Simulation summary

compound; space group; system; measured; functional; remark; result
Al₂BP₂As; I4̄m2; -0.8% equibiaxial strain in (001); -; DFT (PBEsol); -; volume 17.7 Å³/atom
CdNaP; P6̄m2; -; -; DFT-LDA; -; lowest optical phonon at the zone centre (negative if imaginary) 52.44 cm⁻¹
In₄AuAgSc₆; I4/mmm; -; -; HSE06 hybrid DFT; -; calculated band gap 0.00 eV
GaAuMg; F4̄3m; -; -; LDA+SOC; -; "density of states within about 0.2 eV of the Fermi level 0.390 states/eV per atom; mean Fermi velocity 9.941 10⁵ m/s"
NaHS; I4/m; -1.2% equibiaxial strain in (001); -; PBE0; -; calculated band gap 4.68 eV
orthorhombic SiS₂; -; -3% strain applied along the [100] axis; unstrained SiS2 (bulk chain structure of edge-sharing tetrahedra, Ibam): highest zone-centre phonon 630 cm⁻¹ (Raman); r2SCAN+D3(BJ); without LO-TO splitting; highest zone-center phonon 627 cm-1
AlAsS3Se; P1; -; -; r2SCAN meta-GGA; -; electron effective mass 0.71 m_e
Ca4S3Se; P4/mmm; at 1 GPa; -; DFT (PBEsol); -; volume 22.7 Å³/atom
WGaCN; P3m1; -; -; PET-OMat-S (machine-learned potential); -; volume 12.5 Å³/atom
CdZn4Se4Te; R3m; at 1.5 GPa; -; CHGNet 0.3.0 (machine-learned potential); without LO-TO splitting; highest zone-center phonon 194 cm-1
Sr2NiSi3; Pmm2; -; -; HSE06 hybrid DFT; -; bulk modulus 69 GPa
Al₂CuNiCo; P3m1; applied [0001]–[11̄00] shear of +3%; -; r2SCAN-L; -; "density of states within about 0.2 eV of the Fermi level 0.572 states/eV per atom; energy relative to the unstrained cell 1.774 meV/atom; shear stress 1.459 GPa"
Au₂RuAg; I4̄m2; -; -; r2SCAN+SOC; -; magnetic moment 0.55 μB/atom
GaCl₂I; C2/m; at p = 3 GPa; -; r2SCAN+rVV10; -; volume 27.8 Å³/atom
SrPtGa2Si; I4mm; -; -; DFT (PBEsol); -; "elastic constant C33 146.3 GPa; elastic constant C44 39.11 GPa; Drude plasma energy (mean over directions) 5.354 eV; Drude plasma energy (in the basal plane) 5.405 eV; Drude plasma energy (along c) 5.250 eV; resistivity times mean free path, ρλ (mean over directions) 12.85 10⁻¹⁶ Ω m²"
Hg₂Cd₂STe₃; P3m1; -; -; PET-MAD-S 1.6 (machine-learned potential); without LO-TO splitting; highest zone-center phonon 251 cm-1